Simulation summary

| Crystal | Space group | Case | Functional | Remark | Result | observed |
|---|---|---|---|---|---|---|
| ordered In0.2Ga0.8P0.4As0.6 | #160 | +2.4% biaxial strain in (0001), no Poisson relaxation | r²SCAN | - | energy relative to the unstrained cell 14.16 meV/atom; mean in-plane stress, positive in tension 3.915 GPa | - |
| PdNi3Si2 | #99 | - | LDA | - | formation energy -0.63 eV/atom | - |
| CsRbLiInH6 | P3m1 | - | PET-OMat-S (machine-learned potential) | - | bulk modulus 15 GPa | - |
| Pt3PdSi2 | #8 | - | GGA-PBEsol | - | volume 15.2 Å³/atom | - |
| TaNbCo4Al6 | I4/mmm | - | optPBE-vdW | - | density of states within about 0.4 eV of the Fermi level 0.541 states/eV per atom | - |
| ScTiRh | #189 | - | HSE03 | - | volume 18.0 Å³/atom | - |
| Pt (platinum) | - | uniaxial strain ε = +3% along [111] | GGA-PBEsol | - | resistivity times mean free path, ρλ (in the basal plane) 3.409 10⁻¹⁶ Ω m²; resistivity times mean free path, ρλ (along c) 3.944 10⁻¹⁶ Ω m²; energy relative to the unstrained cell 8.473 meV/atom; uniaxial stress, positive in tension 6.239 GPa | - |
| scheelite-type YVO4 | I41/a | - | r²SCAN0 | - | computed band gap 5.65 eV | YVO4 (I41/amd): optical gap = 3.78 eV (at an unstated temperature, by optical absorption, on a single crystal) |
| galena (PbS) | Fm-3m | - | GGA-PBEsol | - | computed band gap 0.20 eV | band gap = 0.41 eV (powder, diffuse reflectance) |
| ZrAgAl | #187 | - | BLYP | - | elastic Debye temperature 332.4 K | - |
| TlCu3O2 | #3 | - | GGA-PBEsol | without LO-TO splitting | highest zone-center phonon frequency 719 cm-1 | - |
| IrCo2Al2Ga | I4/mmm | - | HSE06 | - | net magnetic moment 0.24 μB/atom | - |